| Compound | Symmetry | System | Functional | Remark | Result | measured |
|---|---|---|---|---|---|---|
| FePdPt2 | P4/mmm | - | DFT (r2SCAN) | - | density of states within about 0.2 eV of the Fermi level 0.651 states/eV per atom; largest spin moment on one atom 3.570 μB | - |
| Al3BN2P2 | P-4m2 | - | DFT (LDA) | - | elastic constant C33 221.9 GPa; elastic constant C44 131.4 GPa; Poisson's ratio (Hill average) 0.232; Vickers hardness (empirical estimate) 15.15 GPa; longitudinal speed of sound in a polycrystal 9.770 km/s; transverse speed of sound in a polycrystal 5.771 km/s | - |
| orthorhombic cesium lead bromide | - | uniaxial strain ε = +0.8% along [010] | DFT (PBEsol) | - | volume 36.8 Å³ per atom | unstrained CsPbBr3 (Pnma): volume = 39.83 Å³/atom (diffraction) |
| BiIn<sub>2</sub>SbSe<sub>4</sub> | P2/m, monoclinic | -1.6% (001) biaxial strain | DFT (r2SCAN) | without LO-TO splitting | highest zone-center phonon 140 cm⁻¹ | - |
| CuGa<sub>3</sub>Sb<sub>2</sub>Te<sub>2</sub> | P-4m2, tetragonal | - | DFT (r2SCAN) | - | formation energy -0.28 eV per atom | - |
| Br<sub>4</sub>HfI<sub>2</sub>Rb<sub>2</sub> | C2/m, monoclinic | uniaxial strain ε = +2.4% along [010] | N12 | - | mean electronic relative permittivity 3.420; long-wavelength refractive index (mean over directions) 1.849 | - |
| CdCsP | P6<sub>3</sub>/mmc, hexagonal | - | DFT (r2SCAN) | without LO-TO splitting | highest zone-center phonon 264 cm⁻¹ | - |
| Cd5Be3Se4Te4 | R3m | - | HSEsol | - | calculated band gap 0.95 eV | - |
| CuIr<sub>3</sub> | Cmmm, orthorhombic | - | DFT (PBEsol) | - | Poisson's ratio (Hill average) 0.306; longitudinal speed of sound in a polycrystal 5.139 km/s; transverse speed of sound in a polycrystal 2.717 km/s; elastic Debye temperature 379.0 K | - |
| BeCd<sub>2</sub>SeTe<sub>2</sub> | P3m1, trigonal | - | HSE06@PBE | - | calculated band gap 1.31 eV | - |
| BeCsSb | P-6m2, hexagonal | - | DFT (r2SCAN) | - | hole mass (harmonic mean over directions) 0.298 m_e | - |
| Ag<sub>2</sub>BaS<sub>2</sub> | P-3m1, trigonal | - | DFT (r2SCAN) | - | static dielectric constant 15.0 | - |
| Ag2Ga2S3Te | C2 | +0.75% biaxial strain in the (010) plane | AM05 | - | calculated smallest direct gap 0.782 eV | - |
| L12 Ir<sub>3</sub>Ti | Pm-3m, cubic | - | RPA@PBEsol | doubtful: it includes the strain energy of another functional's geometry | formation energy -0.72 eV per atom | - |
| NiAl | Pmmn | - | DFT (PBEsol) | - | bulk modulus 166 GPa | NiAl (Pm-3m): bulk modulus = 166 GPa |
| As<sub>5</sub>B<sub>2</sub>Ga<sub>2</sub>In | R3m, rhombohedral | - | DFT (r2SCAN) | without LO-TO splitting | highest zone-center phonon 626 cm⁻¹ | - |
| BaAg2SnS2Se2 | C2 | -2% biaxial strain in the (001) plane | DFT (r2SCAN) | - | volume 26.4 Å³ per atom | - |
| BiOSe | I4/mmm, tetragonal | uniaxial strain ε = -1% along [001] | DFT (PBEsol) | without LO-TO splitting | highest zone-center phonon 391 cm⁻¹ | - |
| InS<sub>2</sub>Y | R3m, rhombohedral | - | MACE-MPA-0 (machine-learned potential) | - | lowest optical phonon at the zone centre (negative if imaginary) 37.34 cm⁻¹ | - |
| Ag<sub>3</sub>CuMgSc | R3m, rhombohedral | - | DFT (LDA) | - | density of states within about 0.4 eV of the Fermi level 0.549 states/eV per atom | - |
| GeLi<sub>2</sub>RaSe<sub>4</sub> | I-42m, tetragonal | -0.8% (001) biaxial strain | r²SCAN+D3(BJ)-ATM | - | energy relative to the unstrained cell 0.733 meV/atom; mean in-plane stress, positive in tension -0.555 GPa | - |
| InGa2AlSb4 | I-42m | - | rVV10 | - | volume 32.0 Å³ per atom | - |
| half-Heusler GeNiZr | - | - | hybrid DFT (HSE06) | - | lowest optical phonon at the zone centre (negative if imaginary) 219.9 cm⁻¹ | - |
| Sr2LiO2Br | R-3m | - | SevenNet-l3i5 (machine-learned potential) | - | elastic constant C44 13.34 GPa; Poisson's ratio (Hill average) 0.323; longitudinal speed of sound in a polycrystal 4.497 km/s; transverse speed of sound in a polycrystal 2.300 km/s; elastic Debye temperature 270.8 K | - |
| Ba<sub>2</sub>Ga<sub>4</sub>Se<sub>5</sub>Te<sub>3</sub> | Pm, monoclinic | - | PET-OMat-S (machine-learned potential) | - | transverse speed of sound in a polycrystal 1.655 km/s; elastic Debye temperature 170.9 K | - |
| IGZO | R3m, rhombohedral | -3% equibiaxial strain in (11-20), other strain components zero | DFT (PBEsol) | - | energy relative to the unstrained cell 28.94 meV/atom; mean in-plane stress, positive in tension -13.04 GPa | - |
| Al<sub>2</sub>BiGaIn<sub>3</sub>P<sub>5</sub> | Cm, monoclinic | - | r²SCAN+SOC | doubtful: it includes the strain energy of another functional's geometry | formation energy -0.36 eV per atom | - |
| NaO<sub>4</sub>Rb<sub>2</sub>Tc | I-4, tetragonal | - | r²SCAN-L | - | formation energy -1.71 eV per atom | - |
| Cd<sub>3</sub>MgSSeTe<sub>2</sub> | Pm, monoclinic | - | DFT (LDA) | - | shear modulus (Hill average) 15.40 GPa; Young's modulus (Hill average) 41.91 GPa; highest zone-centre vibration of the computed cell 343.7 cm⁻¹; energy of mixing from MgCd3SeTe3 and MgCd3SeS3 in the Amm2 structure 29.15 meV/atom; Poisson's ratio (Hill average) 0.361; longitudinal speed of sound in a polycrystal 3.664 km/s | - |
| RuSi<sub>2</sub> | P4/mmm, tetragonal | - | DFT (LDA) | - | formation energy -0.46 eV per atom | RuSi2 (phase not stated): formation enthalpy = -16 kcal/mol (298 K) |
| CHfNV | P-6m2, hexagonal | - | hybrid DFT (HSE06) | - | calculated band gap 0.00 eV | - |
| SrMg2Sb2 | P-3m1 | - | B3LYP | - | volume 31.3 Å³ per atom | volume = 29.96 Å³/atom (diffraction) |